Simulation summary

## TlMgVCl$_{6}$ in C2/c
r²SCAN with spin–orbit coupling results
orbital moment μ$_{L}$ of V with magnetisation parallel to [1 0 $\bar{4}$]: -0.036 μ_B

## Cs2CoCrS4 in Fddd
r2SCAN results
MFA critical temperature T$_{c}$: 960 K
paramagnetic Curie temperature θ$_{p}$: -1060 K
bandwidth of the spin-wave dispersion: 273 meV

## Ba2SrAg in Cmcm
r2SCAN results
barium 5d density of states at the Fermi energy per eV per barium atom: 1.14
strontium 4d density of states at the Fermi energy per eV per strontium atom: 0.76
silver 4d density of states at the Fermi energy per eV per silver atom: 0.026

## Eu2SiO4 in Pnma
r²SCAN+U results
magnetic ordering (Curie) temperature: 18 K
MFA critical temperature T$_{c}$: 24 K
paramagnetic Curie temperature θ$_{p}$: 24 K
bandwidth of the spin-wave dispersion: 2.9 meV
spin stiffness D: 4.4 meV Å²
exchange stiffness coefficient: 0.26 pJ/m
experiment: Curie temperature = 7 K (orthorhombic), Curie-Weiss temperature = 10 K (orthorhombic, single crystal)

## MgB$_{2}$C$_{2}$ in Cmce
r2SCAN results
electron polaron effective mass: 0.63 m₀

## Ba$_{4}$IrBr$_{4}$ in C2/m
r²SCAN+rVV10 results
principal EFG component V$_{zz}$ at the Ir site: 25.4 ×10²¹ V/m²
asymmetry parameter η of the Ir EFG tensor: 0.21
modulus of the iridium nuclear quadrupole coupling e²Qq/h: 501 MHz
highest nuclear quadrupole resonance frequency of iridium: 252 MHz

## K$_{2}$NpI$_{2}$Cl$_{4}$ in C2/m
r²SCAN+rVV10 results
E above hull: 38 meV/atom

## BaZnP2O7 in P-1, interstitial Ba
r²SCAN with HSE06 band edges results
remark: further charges may be stable
E(2+/1+) - E$_{VBM}$: 3.37 eV
E$_{CBM}$ - E(2+/1+): 3.14 eV
E(1+/0) - E$_{VBM}$: 4.46 eV
donor ionization energy (1+/0): 2.05 eV

## In4Te3 in Pnnm, holes
HSE06 with spin–orbit coupling results
maximum power factor divided by relaxation time at 600 K with a Seebeck coefficient magnitude of at least 100 μV/K: 8.9 ×10¹⁰ W/(m K² s)

## BaSbO2Cl in Cmcm, Te on Sb's site
r²SCAN with HSE06 band edges results
remark: further charges may be stable
E(1+/1-) - E$_{VBM}$: 2.69 eV
E$_{CBM}$ - E(1+/1-): 1.29 eV

## Ca$_{2}$Ni$_{4}$Ga$_{3}$Ge in P$\bar{4}$m2
r2SCAN results
universal anisotropy index A^U: 1.2

## BaAuGa$_{3}$ in I4mm
r2SCAN results
principal EFG component V$_{zz}$ at the Au site: -5.18 ×10²¹ V/m²
asymmetry parameter η of the Au EFG tensor: 0.00

## La$_{3}$PdGe$_{3}$ in Imm2
r2SCAN results
magnetic moment per atom: 0.00 μB/atom

## Cu$_{2}$Al$_{2}$TeS$_{3}$ in C2, holes
HSE06 with spin–orbit coupling results
S (900 K, doping 1e+18 cm⁻³): 786 μV K⁻¹
S (900 K, doping 1e+19 cm⁻³): 588 μV K⁻¹
S (900 K, doping 1e+20 cm⁻³): 391 μV K⁻¹
S (900 K, doping 1e+21 cm⁻³): 201 μV K⁻¹

## BaIn$_{7}$ in P4/mmm
r2SCAN results
E above hull: 2 meV/atom

## BABF in P$\bar{6}$2c, Be at the B position, under the most favorable growth conditions for the defect
r²SCAN with HSE06 band edges results
remark: further charges may be stable
defect formation energy at mid-gap: 0.56 eV

## Li4CrO4 in Cmcm
r²SCAN with spin–orbit coupling results
magnetic anisotropy constant K: 0.0023 MJ/m³
magnetic anisotropy ΔE: 0.0012 meV per magnetic atom

## Rb$_{2}$HgZr$_{3}$O$_{8}$ in R3m
r2SCAN results
principal EFG component V$_{zz}$ at the Hg site: 65.5 ×10²¹ V/m²
asymmetry parameter η of the Hg EFG tensor: 0.00
modulus of the mercury nuclear quadrupole coupling e²Qq/h: 613 MHz
highest nuclear quadrupole resonance frequency of mercury: 306 MHz

## Rh$_{14}$IrCu in Amm2, 193Ir Mössbauer resonance
r2SCAN results
quadrupolar splitting for Ir: -0.28 mm/s
principal EFG component V$_{zz}$ at the Ir site: -1.77 ×10²¹ V/m²
asymmetry parameter η of the Ir EFG tensor: 0.37

## rhombohedral perovskite lanthanum aluminate, Mg-Ca pair (Mg$_{\mathrm{Al}}$–Ca$_{\mathrm{La}}$)
PBE0 results
remark: a level of Ca_La–Mg_Al may be missing
E(0/2-) - E$_{VBM}$: 1.06 eV

## PtHg$_{2}$ in P4/mmm
r²SCAN0 results
ΔE$_{f}$: -0.21 eV atom⁻¹
experiment: formation enthalpy = -44.4 kJ/mol, or -0.1534 eV/atom (quoted)

## GeSi$_{2}$O$_{6}$ in C2/c, 300 K
r2SCAN results
phononic part of the thermal conductivity: 5.8 W/m·K
isotope-pure lattice thermal conductivity (LTC): 5.8 W/m·K
phonon thermal conductivity for a grain size of 100 nm: 4.7 W/m·K
lattice thermal diffusivity α$_{L}$: 3.1 mm²/s
heat-capacity-weighted anharmonic linewidth-to-frequency ratio in percent: 1.8

## Ti$_{3}$Mn$_{2}$Rh in P4/mmm
r2SCAN results
mean spins by Hirshfeld partitioning (Mn): 1.00 μB

## Sc2FeZn in P4/mmm
r2SCAN results
magnetic ordering (Curie) temperature: 778 K
MFA critical temperature T$_{c}$: 1100 K
paramagnetic Curie temperature θ$_{p}$: 1100 K
bandwidth of the spin-wave dispersion: 411 meV
spin stiffness D: 1450 meV Å²
exchange stiffness coefficient: 9.5 pJ/m

## Ca$_{5}$Sn$_{2}$Bi in I4/mcm
r2SCAN results
Bi 6p orbital occupancy per atom: 4.9
Bi 6p-band center vs. VBM (occupied states): -2.30 eV

## BaBiF$_{6}$ in P4$_{2}$/mcm
r2SCAN results
theoretical electronic band gap: 0.63 eV

## orthorhombic AlScCa2S5 in Cmc21
r2SCAN results
square root of the a-axis mean-square displacement of Al at 298 K: 0.081 Å
u$_{rms}$(Al) along b at 298 K: 0.100 Å
root-mean-square displacement of aluminum along the c axis at 298 K: 0.092 Å
square root of the a-axis mean-square displacement of S at 298 K: 0.088 Å
u$_{rms}$(S) along b at 298 K: 0.097 Å
root-mean-square displacement of sulfur along the c axis at 298 K: 0.097 Å

## BaAu2SiTe4 in I-42m
r²SCAN+rVV10 results
modulus of the gold nuclear quadrupole coupling e²Qq/h: 275 MHz
highest nuclear quadrupole resonance frequency of gold: 137 MHz

## CH$_{2}$HgN$_{5}$ in P2$_{1}$/c
r²SCAN+rVV10 and r²SCAN results
polaron mass for holes: 4.5 m₀

## Mn$_{4}$Co$_{8}$Ga$_{3}$Si in R$\bar{3}$m
r²SCAN with spin–orbit coupling results
magnetic anisotropy constant K: 0.0041 MJ/m³
magnetic anisotropy ΔE: 0.0004 meV per magnetic atom

## Ba$_{3}$TiNb$_{2}$O$_{9}$ in P$\bar{3}$m1
r²SCAN+U results
root-mean-square displacement of oxygen along the c axis at 298 K: 0.075 Å
rms displacement of O perpendicular to c at 298 K: 0.075 Å

## Sr$_{2}$CuZn$_{2}$P$_{3}$ in P6$_{3}$/mmc, electron transport
r²SCAN with spin–orbit coupling results
remark: The undoped crystal's own electrons and holes change the coefficient by 10 μV/K or more up to 10¹⁹ per cm³ at 600 K and up to 10²⁰ at 900 K, and the second set's often at heavier doping and lower temperature too. Those values, of which some even have their sign reversed, hang on the gap, and on giving electrons and holes the same relaxation time. r2SCAN usually makes a gap too narrow. HSE06 gives these bands a gap of 0.81 eV
highest power factor normalised by the relaxation time at 300 K: 20 ×10¹⁰ W/(m K² s)
highest power factor normalised by the relaxation time at 600 K: 55 ×10¹⁰ W/(m K² s)
highest power factor normalised by the relaxation time at 900 K: 89 ×10¹⁰ W/(m K² s)